First-principles data

Task: estimate the r2SCAN+SOC result for Cu substituting for Pt (site 3 of 4) in HfPt9Sn2 (space group P4/mmm) (1 in 36) (remark: doubtful: it includes the strain energy of another functional's geometry).
Answer: ΔE_sub 0.26 eV

Task: estimate the WC result for a (0001) surface slab of Mn2Ga2Sn (about 15 Å thick (on the ordered crystal's own axes), with Pb for the outermost Ga).
Answer: magnetization M 1.01 μ_B/atom

Q: What does SOGGA give for a Hg(Au) center (7-fold site) in Au2SnBi2 (space group P-1) (1 in 12) (remark: doubtful: it includes the strain energy of another functional's geometry)?
A: The ΔE_sub is 0.20 eV.

Task: estimate the PBEsol result for Hf2InN (space group R3m).
Answer: electronic DOS in a window of about ±0.2 eV centered on the Fermi energy 0.377 states/eV per atom, average electron speed at the Fermi level 4.595 10⁵ m/s, Voigt–Reuss–Hill shear modulus 94.49 GPa, VRH-averaged elastic modulus E 235.5 GPa, C11 286.8 GPa and C12 74.85 GPa

Task: estimate the r²SCAN result for a V(As)[0] center (site 2 of 6) in Ga3Al2BAs6 (space group P3m1) (48-atom cell, from the pure elements) (remark: doubtful).
Answer: formation energy E_f 4.16 eV

Task: estimate the r2SCAN-L result for a V(Sc)[0] center in Sc3Pd2Al3Si (space group P31m) (54-atom cell, from the pure elements) (remark: doubtful: it includes the strain energy of another functional's geometry).
Answer: formation energy E_f 2.56 eV

Task: estimate the PBEsol result for a V(Al)[0] center (next to 6 Al and 8 Ni) in PtNi5Al6 (space group Pmmm) (24-atom cell, from the pure elements).
Answer: formation energy E_f 2.83 eV

Q: What does HSE06 give for the (101) surface plane of ordered TaW0.8Mo0.2 (space group P4/mmm) (12.6 Å film)?
A: The electronic DOS in a window of about ±0.2 eV centered on the Fermi energy is 0.572 states/eV per atom.

Task: estimate the HSE06 result for Ni5ZnP (space group P4/mmm).
Answer: electronic DOS in a window of about ±0.4 eV centered on the Fermi energy 0.534 states/eV per atom

Q: What does rev-vdW-DF2 give for InGa5Te3Se3 (space group Cm)?
A: The mean atomic volume is 28.7 A^3/atom.

Task: estimate the r²SCAN result for Pb2TiRuO6 (space group Pm) (remark: doubtful: it includes the strain energy of another functional's geometry).
Answer: formation energy referenced to the P21/m phases of PbRuO3 and PbTiO3 27.45 meV per atom

Task: estimate the PBEsol result for a Pb(Al) center in Zr5AlC2 (space group P-6m2) (1 in 4).
Answer: ΔE_sub -0.46 eV

Q: What does HISS give for the (010) surface plane of SrSn2Se3 (space group Pmc2_1) (11.0 Å film)?
A: The VBM depth below vacuum is 5.41 eV.

Q: What does HSE06 give for the (001) surface of BaLa2SnO6 (space group P21/c) (4.4 Å film)?
A: The γ_surf is 1.30 J/m^2.

Q: What does PBEsol give for Zr3Sn (space group Pm-3m)?
A: The mean atomic volume is 21.5 A^3/atom.
In the lab, Zr3Sn (Pm-3n) shows a volume of 22.31 Å³/atom (diffraction).

Task: estimate the HSE03 result for the (010) surface of Ag3SiTe4 (space group Pmn21) (7.6 Å film).
Answer: computed E_gap 0.00 eV

Task: estimate the r2SCAN+rVV10 result for the (0001) surface plane of VRh3 (space group P6_3/mmc) (6.4 Å film).
Answer: electronic DOS in a window of about ±0.2 eV centered on the Fermi energy 1.148 states/eV per atom

Q: What does PBEsol give for a W(Pd) center in FeSi-type PdAl (1 in 16)?
A: The electronic DOS in a window of about ±0.4 eV centered on the Fermi energy is 0.345 states/eV per atom.

Task: estimate the HSE06 result for Ca2Rh (space group Fm-3m).
Answer: electronic DOS in a window of about ±0.2 eV centered on the Fermi energy 0.636 states/eV per atom and average electron speed at the Fermi level 5.003 10⁵ m/s

Q: What does PBEsol give for a Nb(Bi) center in Bi2O2Te (space group I4/mmm) (1 in 10)?
A: The electronic DOS in a window of about ±0.4 eV centered on the Fermi energy is 0.256 states/eV per atom.

Q: What does r2SCAN+D3(BJ)-ATM give for the (11-20) surface plane of ZrCuGa (space group P-6m2) (8.3 Å film) (remark: doubtful: it includes the strain energy of another functional's geometry)?
A: The γ_surf is 2.26 J/m^2.

Task: estimate the r²SCAN result for NiCu2O4 (space group Fddd).
Answer: electronic DOS in a window of about ±0.4 eV centered on the Fermi energy 0.312 states/eV per atom, spin polarization around the Fermi energy -67.16 % and largest single-site spin moment (m_max) 1.752 μ_B

Q: What does PET-OMat-S (machine-learned potential) give for Mg2Pd3Zn4 (space group C2/m)?
A: The compression modulus is 96 GPa.

Task: estimate the EAM (force field) result for Fe3Co2PtNi6 (space group P3m1).
Answer: Voigt–Reuss–Hill shear modulus 58.37 GPa, VRH-averaged elastic modulus E 156.5 GPa, C11 276.2 GPa, C12 122.3 GPa, C13 93.83 GPa and C33 296.4 GPa